Computed values

When CaTiRhAgBi<sub>3</sub> (space group Pmm2, No. 25) is calculated with r2SCAN meta-GGA, the volume is 24.7 Å³/atom.
We ran r²SCAN+rVV10 on In2SbSe5 (space group Pm) and found that its volume is 27.5 Å³/atom.
When TmSc<sub>3</sub>O<sub>6</sub> (space group Pcca, No. 54) is calculated with r2SCAN meta-GGA, the volume is 12.4 Å³/atom.
When tetragonal SnHgTl₂Te₄ (space group I-42m, no. 121) is calculated with r²SCAN+rVV10, the volume is 32.5 Å³/atom. In experiments on it, the volume is 31.54 Å³/atom (175 K, diffraction).
When Ir4B (space group Cmcm) is calculated with r2SCAN meta-GGA, the volume is 12.8 Å³/atom.
When SrNiC (space group Cm) is calculated with r2SCAN meta-GGA, the volume is 17.9 Å³/atom.
When Li<sub>2</sub>AuF<sub>6</sub> (space group P4<sub>2</sub>/mnm, No. 136) is calculated with r2SCAN meta-GGA, the volume is 11.5 Å³/atom.
When Zr3Bi5 (space group P6/mmm) (no spin) is calculated with r²SCAN+rVV10, the volume is 35.6 Å³/atom.